We ran DFT-r2SCAN on yttrium gallium oxide (Y₃GaO₆) (Cmc2₁) and found that its elastic shear modulus is 68 GPa and its tensile modulus is 178 GPa.
We ran DFT-r2SCAN on the Ni-Pt-Cu compound NiPt₂Cu (R-3m) and found that its elastic shear modulus is 85 GPa and its tensile modulus is 227 GPa.
As measured, MgB2 (P6/mmm) has a shear modulus of 115.3 GPa (ceramic, resonant ultrasound spectroscopy) and a Young's modulus of 273.5 GPa (ceramic, resonant ultrasound spectroscopy). We ran r²SCAN+rVV10 on hexagonal MgB₂ and found that its elastic shear modulus is 129 GPa and its tensile modulus is 303 GPa.
When NiGe₂O₆ (Pnma) is calculated with DFT-r2SCAN, the elastic shear modulus is 102 GPa and the tensile modulus is 266 GPa.
When CaY₇Si₈Te₂₄ (P312) is calculated with r²SCAN+rVV10, the elastic shear modulus is 12 GPa and the tensile modulus is 31 GPa.
We ran DFT-r2SCAN on silver zinc fluoride (AgZnF₄) (Pc) and found that its elastic shear modulus is 25 GPa and its tensile modulus is 68 GPa.
When Al₁₉VTe₁₀S₂₀ (P1) is calculated with r²SCAN+rVV10, the elastic shear modulus is 22 GPa and the tensile modulus is 55 GPa.
We ran r²SCAN+rVV10 on radium oxide (RaO) (F-43m) and found that its elastic shear modulus is 7 GPa and its tensile modulus is 20 GPa.
We ran DFT-r2SCAN on VWCoNiB₂ (Pmn2₁) and found that its elastic shear modulus is 194 GPa and its tensile modulus is 484 GPa.
We ran r²SCAN+U on Ag3NiF6 (P21/c) and found that its elastic shear modulus is 15 GPa and its tensile modulus is 43 GPa.
When zinc-blende BeS (F-43m) is calculated with DFT-r2SCAN, the elastic shear modulus is 70 GPa and the tensile modulus is 169 GPa.
We ran r²SCAN+rVV10 on CsSbSe₃ (Immm) and found that its elastic shear modulus is 6 GPa and its tensile modulus is 16 GPa.
We ran DFT-PBEsol on copper zinc germanide (Cu₂Zn₂Ge) (P-3m1) and found that its elastic shear modulus is 44 GPa and its tensile modulus is 115 GPa.
We ran r²SCAN+rVV10 on Hf5Pt2Cu3In3Sn2 (R3m) and found that its elastic shear modulus is 72 GPa and its tensile modulus is 183 GPa.
We ran r²SCAN+rVV10 on RaCdSiTe4 (Ama2) and found that its elastic shear modulus is 12 GPa and its tensile modulus is 32 GPa.
When the Ni-Ga-Al compound Ni₃Ga₂Al (P-3m1) is calculated with DFT-r2SCAN, the elastic shear modulus is 61 GPa and the tensile modulus is 165 GPa.
When Hf9C4N6 (P-1) is calculated with DFT-r2SCAN, the elastic shear modulus is 184 GPa and the tensile modulus is 440 GPa.
When the Ni-In-Sn compound Ni₂In₂Sn (P3m1) is calculated with DFT-r2SCAN, the elastic shear modulus is 52 GPa and the tensile modulus is 134 GPa.
When lithium beryllium oxide (Li₁₀Be₃O₈) (P2/c) is calculated with DFT-r2SCAN, the elastic shear modulus is 61 GPa and the tensile modulus is 149 GPa.
We ran r²SCAN+rVV10 on Sc₅Se₆S₂ (P4₃32) and found that its elastic shear modulus is 27 GPa and its tensile modulus is 69 GPa.
When hafnium zirconium lead boride (Hf₂ZrPbB₅) (Cmmm) is calculated with DFT-r2SCAN, the elastic shear modulus is 91 GPa and the tensile modulus is 225 GPa.
We ran DFT-r2SCAN on the Au-Zn compound Au₅Zn (R32) and found that its elastic shear modulus is 18 GPa and its tensile modulus is 51 GPa.
We ran r²SCAN+rVV10 on cesium sodium lithium antimonide (CsNaLiSb) (P2₁/m) and found that its elastic shear modulus is 9 GPa and its tensile modulus is 21 GPa.
In experiments on TlBr (Pm-3m), the shear modulus is 8.7 GPa and the Young's modulus is 24 GPa. We ran r²SCAN+rVV10 on orthorhombic TlBr and found that its elastic shear modulus is 8 GPa and its tensile modulus is 22 GPa.
We ran r²SCAN+rVV10 on CaHg₁₀TcTe₄S₈ (P1) and found that its elastic shear modulus is 11 GPa and its tensile modulus is 31 GPa.
We ran DFT-r2SCAN on arsenopyrite-type RuSbS and found that its elastic shear modulus is 97 GPa and its tensile modulus is 237 GPa.
When Ba3SrC6 (Cm) is calculated with r²SCAN+rVV10, the elastic shear modulus is 19 GPa and the tensile modulus is 50 GPa.
We ran r²SCAN+rVV10 on Na2H3IO6 (R3) and found that its elastic shear modulus is 28 GPa and its tensile modulus is 71 GPa.
When lanthanum gold tantalum oxide (La₈AuTa₇O₃₂) (P1) is calculated with DFT-r2SCAN, the elastic shear modulus is 71 GPa and the tensile modulus is 182 GPa.
When thallium tantalum niobium oxide (TlTaNb₁₂O₃₃) (Pmmm) is calculated with DFT-r2SCAN, the elastic shear modulus is 35 GPa and the tensile modulus is 91 GPa.
When scandium zirconium nitride (Sc₄ZrN₅) (P6₃/mmc) is calculated with DFT-r2SCAN, the elastic shear modulus is 166 GPa and the tensile modulus is 398 GPa.
When iridium lead tin germanide (Ir₂PbSn₃Ge₂) (P2₁) is calculated with DFT-r2SCAN, the elastic shear modulus is 40 GPa and the tensile modulus is 104 GPa.